With DFT (PBEsol), we obtain for BaCuAs2 [No. 166] (lattice fixed to that of BaRhAs2) a resistivity times mean free path, ρλ (in the basal plane) of 10.80 10⁻¹⁶ Ω m² and a resistivity times mean free path, ρλ (along c) of 23.61 10⁻¹⁶ Ω m².
With DFT (r2SCAN), we obtain for CeCuGe [No. 194] a volume of 21 Å³ per atom. Experimentally, it has a volume of 20.97 Å³/atom (diffraction).
Calculations on Pb4GeSn3 [Cmm2] (+3.6% uniaxial strain along [001], other dimensions held) with DFT (r2SCAN) yield a mean distance to the nearest neighbour of 2.837 Å, a shortest distance from Pb to its first shell of neighbours of 2.824 Å and a longest distance from Pb to its first shell of neighbours of 3.019 Å.
Calculations on Pb3HgSe2Te2 [R-3m] with PET-OMAD-S (machine-learned potential) yield an elastic constant C11 of 47.41 GPa, an elastic constant C12 of 61.08 GPa, an elastic constant C13 of 37.73 GPa, an elastic constant C33 of 72.70 GPa and an elastic constant C44 of -7.06 GPa.
Calculations on cubic antiperovskite Sr3SnO with MACE-MPA-0 (machine-learned potential) (remark: without LO-TO splitting) yield a top optical phonon of 218 cm⁻¹.
With WC, we obtain for LiSrCuF6 [No. 149] ([1-100] axis strained uniaxially by +1.5%) a largest spin moment on one atom of 1.114 μB.
With r²SCAN+D3(BJ)-ATM, we obtain for LaGaOS2 [No. 57] a static permittivity of 21.
With DFT (PBEsol), we obtain for double perovskite Ba2ScTaO6 a volume of 14 Å³ per atom.
With hybrid DFT (HSE06), we obtain for Sr2La2O2Te3 [C2/m] a lowest optical phonon at the zone centre (negative if imaginary) of 53.85 cm⁻¹.
Calculations on double perovskite Ba2MgMoO6 with DFT (r2SCAN) yield a calculated smallest direct gap of 2.530 eV. Measurements on it find a band gap of 2.7 eV (powder, diffuse reflectance).
Calculations on SO2 (sulfur(IV) oxide) [No. 46] with hybrid DFT (HSE06) yield a calculated band gap of 4.7 eV.
Calculations on InGaSb2O8 [No. 2] with DFT (LDA) yield a calculated band gap of 0.7 eV.
With WC, we obtain for Li5Pt [No. 123] (remark: without LO-TO splitting) a top optical phonon of 465 cm⁻¹.
Calculations on β-strontium monoaluminate [No. 182] with MS2 yield a mean electron mass of 0.44 electron masses.
Calculations on Cs2Rb2Au2AsP [No. 6] with DFT (PBEsol) yield a volume of 33 Å³ per atom.
Calculations on Pb2Cd2SSe3 [No. 6] with rev-vdW-DF2 (remark: without LO-TO splitting) yield a top optical phonon of 181 cm⁻¹.
With DFT (LDA), we obtain for Zr2Ni2Si [Immm] (remark: doubtful: it includes the strain energy of another functional's geometry) an energy of formation of -0.7 eV per atom.
Calculations on Cs5AuS2Se [P4/mmm] with r²SCAN+D4 yield a calculated band gap of 1.9 eV.
With DFT (r2SCAN), we obtain for SrIr2As2 [I4/mmm] a volume of 20 Å³ per atom.
Calculations on Ni2SnPbO6 [No. 146] with PBEsol+SOC yield a density of states within about 0.4 eV of the Fermi level of 0.569 states/eV per atom, a largest spin moment on one atom of 1.534 μB and a largest orbital moment on one atom, in size of 0.149 μB.
Calculations on Al4AsSb3 [No. 25] with PBEsol+D3(BJ) yield a calculated smallest direct gap of 0.752 eV.
Calculations on MgCN2 (magnesium carbodiimide) [No. 166] with DFT (r2SCAN) yield a volume of 11 Å³ per atom.
With DFT (PBEsol), we obtain for BaSn2O3 [No. 15] (remark: without LO-TO splitting) a top optical phonon of 597 cm⁻¹.
With DFT (r2SCAN), we obtain for Pb2AuI7 [P-1] an energy of formation of -0.7 eV per atom.
Calculations on CdSnAs2 [P-4m2] with vdW-DF2 yield a volume of 32 Å³ per atom.
Calculations on ReAlSn [I4mm] with TASK yield a mean electron mass of 0.39 electron masses.
Calculations on Pb4SnTe5 [No. 71] with hybrid DFT (HSE06) yield a calculated smallest direct gap of 0.893 eV. Experimentally, Pb0.8Sn0.2Te (alloy, Fm-3m) has a band gap of 0.21 eV (300 K, p-type, electrolyte contact, near-surface region, capacitance-voltage extrapolation).
With DFT (PBEsol), we obtain for BaSr3Ca2O6 [No. 12] an elastic Debye temperature of 444.4 K.
With PBEsol+D3(BJ), we obtain for CaAu2GaAl [I-4m2] (on the lattice of CaZn2GaAl) a density of states within about 0.2 eV of the Fermi level of 0.432 states/eV per atom.
Calculations on Ca3Al2As4 [C2/c] with DFT (r2SCAN) yield a volume of 24 Å³ per atom.
With hybrid DFT (HSE06), we obtain for V5Ni [No. 10] ((001) biaxial strain, ε_∥ = +1.5%, ε_⊥ = 0) a calculated band gap of 0.0 eV.
Calculations on NaRuF6 [R-3] (-1% biaxial strain in the (0001) plane) with DFT (PBEsol) (remark: doubtful: it relaxed to a cell whose proportions differ from the given one's by over 8%) yield a volume of 16 Å³ per atom.